At the PET-OMAD-S (machine-learned potential) level, monoclinic RuNi3Nb8 (space group C2/m, No. 12) (biaxial ε_∥ = -2%, (001) plane) (remark: without LO-TO splitting) shows a highest zone-center phonon frequency of 259 cm⁻¹.
At the MACE-MPA-0 (machine-learned potential) level, tetragonal Al2V2Zr (space group P4/mbm, No. 127) shows a formation energy of -0.11 eV per atom.
According to HSE06 hybrid DFT, rhombohedral ZnCuNiY (space group R3m, No. 160) (remark: without LO-TO splitting) has a highest zone-center phonon frequency of 224 cm⁻¹.
According to rVV10, monoclinic C2HgN2S2 (space group P2_1/c, No. 14) (remark: without LO-TO splitting) has a highest zone-center phonon frequency of 2109 cm⁻¹. Experimentally, C2HgN2S2 (C2/m) has a highest zone-centre phonon of 2112 cm⁻¹ (Raman spectroscopy).
At the r2SCAN meta-GGA level, trigonal Bi2Mg2Ca (space group P-3m1, No. 164) (0.5 GPa) shows a lowest optical phonon at the zone centre (negative if imaginary) of 59.45 cm⁻¹, a mean lattice thermal conductivity at 300 K of 5.339 W/(m K), a lattice thermal conductivity across the c axis at 300 K of 5.330 W/(m K), a lattice thermal conductivity along the c axis at 300 K of 5.358 W/(m K) and a mean lattice thermal conductivity at 300 K with a single isotope of each element of 5.370 W/(m K). Experimentally, Bi2Mg2Ca (P-3m1) at ambient pressure has a thermal conductivity of 2.91 W/(m K) (polycrystal, 295 K, less the electrons' part, measured total less Wiedemann-Franz electronic part). Experimentally, Bi2Mg2Ca (P-3m1) at ambient pressure has a thermal conductivity of 2.9 W/(m K) (polycrystal, 302 K, less the electrons' part).
At the DFT-LDA level, TlErTe2 (space group R-3m) (remark: not the ground state) shows a density of states within about 0.2 eV of the Fermi level of 4.467 states/eV per atom, a mean Fermi velocity of 0.403 10⁵ m/s, a spin polarisation near the Fermi level of -93.82 % and a largest spin moment on one atom of 2.522 μB.
According to DFT (PBEsol), orthorhombic Sn2Sr3O7 (space group Cmmm, No. 65) (cell parameters taken from Ba3Sn2O7) has a lowest optical phonon at the zone centre (negative if imaginary) of -59.82 cm⁻¹, a mean electronic relative permittivity of 4.101 and a long-wavelength refractive index (mean over directions) of 2.025.
At the DFT-LDA level, hexagonal Ca2SrI6 (space group P-6, No. 174) (remark: doubtful) shows a hole mass (harmonic mean over directions) of 0.764 m_e.
According to DD-RSH-CAM, orthorhombic InI (space group Cmcm, No. 63) has a calculated band gap of 2.02 eV.
At the DFT-LDA level, Ag3PdCu2Sn2 (space group Amm2) shows a density of states within about 0.2 eV of the Fermi level of 0.330 states/eV per atom.
According to r2SCAN meta-GGA, orthorhombic InCuMg2 (space group Cmmm, No. 65) has a volume of 18.9 Å³ per atom.
According to DFT (PBEsol), cubic Na6OTe2 (space group Fm-3m, No. 225) has a shear modulus (Hill average) of 11.37 GPa, a Young's modulus (Hill average) of 28.70 GPa, an elastic constant C11 of 40.12 GPa, an elastic constant C12 of 10.13 GPa and an elastic constant C44 of 9.43 GPa.
According to HSE06 hybrid DFT, rhombohedral Pt2Ti2GeC (space group R3m, No. 160) has a calculated smallest direct gap of 1.252 eV.
According to r2SCAN meta-GGA, tetragonal Rh2TiGe2 (space group I4/mmm, No. 139) (biaxial ε_∥ = +2%, (001) plane) has a volume of 16.2 Å³ per atom.
At the DFT (PBEsol) level, monoclinic Co6Ru2FeLa3 (space group C2/m, No. 12) (remark: doubtful: it relaxed to a cell whose proportions differ from the given one's by over 8%) shows a density of states within about 0.4 eV of the Fermi level of 1.060 states/eV per atom, a spin polarisation near the Fermi level of -33.34 %, a shear modulus (Hill average) of 43.68 GPa, a Young's modulus (Hill average) of 116.3 GPa, a highest zone-centre vibration of the computed cell of 295.5 cm⁻¹ and a largest spin moment on one atom of 1.914 μB.
According to PBEsol+DMFT, cubic CuRh2Nb (space group Fm-3m, No. 225) has a largest lasting moment of a d shell in the paramagnet of 0.068 μB, a largest instantaneous moment of a d shell of 1.691 μB and a mass enhancement of the quasiparticles of 1.114.
According to PET-OMAD-S (machine-learned potential), Pb2CdSnTe4 (space group P4mm) (-2.4% biaxial strain in the (110) plane, other dimensions held) (remark: without LO-TO splitting) has a highest zone-center phonon frequency of 132 cm⁻¹.
According to PET-MAD-S 1.6+D3(BJ) (machine-learned potential), tetragonal Ba2SrNBi (space group P4/mmm, No. 123) has a lowest optical phonon at the zone centre (negative if imaginary) of 37.80 cm⁻¹.
According to r2SCAN meta-GGA, monoclinic Si5GeP8 (space group Cc, No. 9) has a mean distance from Si to its 4 nearest neighbours of 2.251 Å and a mean distance from Ge to its 4 nearest neighbours of 2.325 Å.
According to PET-OMAD-S (machine-learned potential), MoAl (space group P4/nmm) (remark: without LO-TO splitting) has a highest zone-center phonon frequency of 357 cm⁻¹.
At the vdW-DF-cx level, orthorhombic VCa2O3 (space group Immm, No. 71) (remark: doubtful) shows a mean electron effective mass of 1.09 electron masses.
At the DFT (PBEsol) level, C15 Co2Ti (space group Fd-3m, No. 227) shows a density of states within about 0.2 eV of the Fermi level of 1.381 states/eV per atom.
According to OFR2, rutile GeO2 (space group P4_2/mnm, No. 136) (biaxial ε_∥ = -1.5%, (110) plane) has an energy relative to the unstrained cell of 9.293 meV/atom and a mean in-plane stress, positive in tension of -10.46 GPa.
According to HSE06 hybrid DFT, Sc2SeS (space group R3m) has a calculated band gap of 0.00 eV.